Computed values

* K2PbSnO3 (R3): r²SCAN volume 22.0 Å³/atom
* O11Rb2V4 (P2): r²SCAN volume 16.0 Å³/atom
* zircon-type ScVO4 (I41/amd): r2SCAN+rVV10 volume 11.6 Å³/atom; vs expt.: volume 11.72 Å³/atom (diffraction)
* Lu2MgSe4 (P2/m): r2SCAN+rVV10 volume 24.5 Å³/atom
* In2LiLu (Fm-3m): r²SCAN volume 22.6 Å³/atom
* AlMgNiZn (F-43m): r²SCAN volume 13.9 Å³/atom
* AlC2KN4 (I4/mcm): r²SCAN volume 15.2 Å³/atom
* MoS6W2 (Cm): r2SCAN+D4 volume 18.2 Å³/atom
* Rb2LiGaF6 (Fm-3m): r²SCAN volume 13.6 Å³/atom; vs expt.: Rb2LiGaF6 (R-3m): volume 14.17 Å³/atom (diffraction)
* As4Ca3Y5 (P-3m1), spin polarisation off: r²SCAN volume 31.3 Å³/atom
* Be2O4Ti (P2_12_12): r²SCAN volume 8.8 Å³/atom
* Cl3HS3Zr2 (Cm): r²SCAN volume 25.3 Å³/atom
* CoO6Pb2Ta (Fm-3m): r2SCAN+U volume 12.0 Å³/atom
* Ga2Pd2Sr (I4/mmm): PBEsol volume 19.6 Å³/atom
* AsCsO2 (P2_1): r2SCAN+rVV10 volume 23.2 Å³/atom
* Sm3SnC (Pm-3m): PBEsol volume 24.4 Å³/atom
* Ga3Te4Cl (Cm): r2SCAN+rVV10 volume 31.1 Å³/atom
* AlGeHLa (P3m1): PBEsol volume 17.6 Å³/atom
* Heusler DyInPd2: r²SCAN volume 19.1 Å³/atom; vs expt.: volume 18.97 Å³/atom (diffraction)
* Ge2I3La2Li2 (P-3m1): r2SCAN+rVV10 volume 28.2 Å³/atom
* F2O3P4Si2 (P2_1): r2SCAN+rVV10 volume 17.9 Å³/atom
* B2 MgO: HSE06 volume 9.0 Å³/atom; vs expt.: MgO (Fm-3m): volume 9.33 Å³/atom (diffraction)
* Li2PPt (P3m1): r²SCAN volume 14.6 Å³/atom
* CaCu2P2 (I4/mmm): r2SCAN+rVV10 volume 15.4 Å³/atom